Simulation summary

We ran PBE on Gd3AlO6 (space group Cmc21) and found that its ΔHf is -3.35 eV/atom.

We ran r²SCAN+rVV10 on NaVSe2 (space group R-3m) and found that its cell volume per atom is 20.6 Å³ per atom.

When CrPSe3 (space group P21/m) is calculated with r²SCAN+rVV10, the largest site-resolved magnetic moment is 2.86 Bohr magnetons and the μ_0M_s is 0.31 T. In experiments on CrPSe3 (C2/m), the ordered moment is 3.2 μB (for Cr, 25 K, neutron powder diffraction).

We ran PBE+U on CrAsO4 (space group P-421m) and found that its largest site-resolved magnetic moment is 2.40 Bohr magnetons, its μ_0M_s is 0.00 T and its energy gain of the FM state over the most stable alternative spin configuration is -15 meV per magnetic atom.

When BaSrScNbO6 (space group R3) is calculated with HSE06, the net spin moment is 0.00 Bohr magnetons per atom.

We ran r2SCAN on YNi2Tl (space group Pmma) and found that its cell volume per atom is 17.9 Å³ per atom.

When CeRu2B2C (space group I4/mmm) is calculated with r2SCAN, the net spin moment is 0.01 Bohr magnetons per atom.

When NiFeF6 (space group Fm-3m) is calculated with r²SCAN+U, the cell volume per atom is 13.6 Å³ per atom.